With r2SCAN+D3(BJ), we obtain for Bi(W) (site 3 of 3) in TaW3S8 in Pmm2, No. 25 (1 in 6) a ΔE_sub of 5.86 eV.

With PBEsol, we obtain for neutral V(O) (site 1 of 4) in K3Ta2NbO9 in P4/mmm, No. 123 (30-atom cell) an average outward movement of the atoms coordinating the defect site of 0.075 angstrom and a largest host-atom relaxation distance of 0.105 angstrom.

Calculations on Sc2ZnPb(110) surface in P4/mmm, No. 123 (7.4 Å film) with PBEsol yield a γ_surf of 1.00 J/m^2.

Calculations on ordered Sn0.5Si0.5O2(010) surface in Cmmm, No. 65 (6.5 Å film) with r2SCAN (remark: doubtful: it includes the strain energy of another functional's geometry) yield a γ_surf of 1.29 J/m^2.

Calculations on RuCuAl4 in P4/mmm, No. 123 with LDA (remark: doubtful: it includes the strain energy of another functional's geometry) yield an E_f of -0.20 eV atom⁻¹.

Calculations on InGa2Sb3(11-20) surface in P3m1, No. 156 (6.6 Å film) with PBEsol yield an avg. NN distance r_NN of 2.677 angstrom, a slab thickness between the outermost nuclei of 5.225 angstrom and a smallest interatomic separation of 2.630 angstrom.

With vdW-DF-cx, we obtain for neutral V(Si) in WMoCSi in P3m1, No. 156 (36-atom cell) a N(E) within ~0.4 eV of E_F of 0.504 states/eV per atom.

With PBE, we obtain for Ag2CuAl(11-20) surface in P3m1, No. 156 (7.1 Å film) (remark: doubtful: it includes the strain energy of another functional's geometry) a γ_surf of 0.99 J/m^2.

Calculations on a (001) film of NiGe (about 9 Å thick) with WC (remark: doubtful) yield a N(E) within ~0.2 eV of E_F of 0.507 states/eV per atom.

Calculations on ordered Hf0.8Zr0.2Se2 in C2/m, No. 12 with r2SCAN+rVV10 (remark: doubtful) yield an effective mass of electrons of 0.51 m_0.

Calculations on a (0001) film of CdSnO3 (about 15 Å thick (on the ordered crystal's own axes)) with HSE06@PBE yield an E_vac − E_CBM of 4.41 eV.

Calculations on SrZn2Ag(110) surface in P4/mmm, No. 123 (12.1 Å film) with PBE+D3 yield a N(E) within ~0.2 eV of E_F of 0.499 states/eV per atom.

With SevenNet-l3i5 (machine-learned potential), we obtain for ordered Al0.25In0.75N in P-43m, No. 215 a bulk modulus B of 143 GPa.

Calculations on neutral Ti(Pt) (site 3 of 7) in TiPt7Si8 in Pm, No. 6 (32-atom cell) with SCAN yield a N(E) within ~0.4 eV of E_F of 0.330 states/eV per atom.

With r2SCAN, we obtain for L12 ScPt3(111) surface in Pm-3m, No. 221 (9.2 Å film) a N(E) within ~0.2 eV of E_F of 0.908 states/eV per atom.

Calculations on Ca3MgF8 in Pm-3m, No. 221 with r2SCAN (remark: doubtful: the cell and its end members may not have kept one structure) yield an enthalpy of mixing ΔH_mix from the Fm-3m end members CaF2 and MgF2 of 36.26 meV atom⁻¹.

Calculations on ZrO2 in P42/nmc with LDA yield an atomic volume of 10.8 A^3/atom. As measured, it has a volume of 11.16 Å³/atom (diffraction).

With PET-OMat-S (machine-learned potential), we obtain for a neutral Si-on-C antisite (site 2 of 4) in ZrSi5C6 in R3 (24-atom cell, from the pure elements) a formation energy E_f of 2.82 eV.

Calculations on the (10-10) surface of wurtzite InP in P63mc (3.6 Å film) with PBE yield a theoretical smallest valence-to-conduction band gap at the same k-point of 1.691 eV. Experimentally, InP (P63mc) has a band gap of 1.42 eV (nanostructure, 300 K, photoluminescence).

With PBE, we obtain for ordered Sn0.5Ge0.5O2(010) surface in P21/c, No. 14 (9.8 Å film) a theoretical E_gap of 1.14 eV.

With PW91, we obtain for alpha-quartz germanium dioxide a theoretical E_gap of 3.21 eV. As measured, it has a band gap of 6.6 eV (hexagonal, quartz type).

With PBE+D3(BJ), we obtain for ordered Si1.5Ge1.5N4 in R-3m, No. 166 an effective mass of electrons of 0.36 m_0.

With PBE+D3(BJ), we obtain for neutral Vac(S) (next to 2 Hf and 1 V) in HfVS4 in C2/m, No. 12 (36-atom cell) a N(E) within ~0.4 eV of E_F of 0.438 states/eV per atom, a degree of spin polarisation around E_F of 73.43 %, a net spin magnetisation per cell of 7.974 μ_B and a maximum site-projected spin moment of 1.267 μ_B.

With PBEsol+D3, we obtain for a two-dimensional (2D) nanosheet of β-indium monoselenide (2 layers) a cleaving energy of 0.40 J/m^2.

Calculations on N(C) in 2H-silicon carbide (1 in 18) with PBE (remark: doubtful) yield a net spin magnetisation per cell of 0.119 μ_B and a maximum site-projected spin moment of 0.003 μ_B.

Calculations on As(Sn) in ordered Sn0.125Ge0.625Si0.25 in P3m1, No. 156 (1 in 4) with r2SCAN yield a ΔE_sub of 0.12 eV.

With PBE, we obtain for SnGeSi(001) surface in C2/m, No. 12 (10.6 Å film, hydrogen-capped) a surface formation energy with respect to the bulk and H2 molecules of 0.567 J/m^2.

Calculations on Se(I) in ordered KBr0.5I0.5 in P4/mmm, No. 123 (1 in 8) with PBE yield a net spin magnetisation per cell of 1 μ_B and a maximum site-projected spin moment of 0.419 μ_B.

Calculations on neutral V(Ni) in NiAs-type nickel(II) telluride in P63/mmc, No. 194 (32-atom cell) with PBEsol yield an average outward movement of the atoms coordinating the defect site of -0.005 angstrom and a largest host-atom relaxation distance of 0.046 angstrom.

Calculations on BiSb5Te9 in Cm, No. 8 with PBE+D3(BJ) yield an atomic volume of 31.9 A^3/atom.

Calculations on Ti3V2Si3 in P63/mcm, No. 193 with r2SCAN yield an E_f of -0.80 eV atom⁻¹.

With r2SCAN+D3(BJ), we obtain for a two-dimensional (2D) nanosheet of antimony trisulfide (Sb2S3) in Pnma, No. 62 (2 layers) a theoretical smallest valence-to-conduction band gap at the same k-point of 1.579 eV. Experimentally, bulk Sb2S3 (Pnma) has a smallest direct gap of 1.72 eV (single crystal, optical absorption).